Pb6SSeTe4 (#1), neutral V_Te center (site 3 of 4), 36-atom supercell by M08-SO → calculated largest energy gap near the Fermi level 2.228 eV, calculated HOMO-LUMO gap 2.228 eV
InAl3AsSb3 (#1) by r²SCANh → calculated largest energy gap near the Fermi level 1.125 eV, calculated HOMO-LUMO gap 1.125 eV
NaTlO (Pmmn) by DFT (LDA) → calculated largest energy gap near the Fermi level 0.720 eV, calculated HOMO-LUMO gap 0.720 eV
Rb2GeAs2 (#72), neutral V_As center, 30-atom supercell by DD-r²SCANH → calculated largest energy gap near the Fermi level 1.270 eV, calculated HOMO-LUMO gap 1.270 eV, net spin magnetic moment per cell 1 μB, max. atomic spin moment ms 0.176 μB
La6Ni2In2SbS13 (#143) by DFT-HSE06 (remark: not the ground state; doubtful: the run may have ended in a false, metastable or unconverged electronic or spin state) → calculated largest energy gap near the Fermi level 1.367 eV, calculated HOMO-LUMO gap 0.000 eV
perovskite calcium stannate, Bi_Ca center, substitution level 1/8 by DFT-PBEsol → calculated largest energy gap near the Fermi level 2.022 eV, calculated HOMO-LUMO gap 0.000 eV [expt.: undoped CaSnO3 (perovskite, Pnma): optical gap = 4.44 eV]
lithium niobium telluride LiNbTe2 (#194), Ti_Nb center, substitution level 1/8 by DFT-HSE06 → calculated largest energy gap near the Fermi level 0.608 eV, calculated HOMO-LUMO gap 0.000 eV
magnesium heptaboride (MgB7) (#12), Sr_Mg center (2-fold site), substitution level 1/8 by r²SCAN+SOC → calculated largest energy gap near the Fermi level 1.625 eV, calculated HOMO-LUMO gap 1.625 eV [expt.: undoped MgB7 (Imma): band gap = 1.9 eV (single crystal, UV-vis spectroscopy)]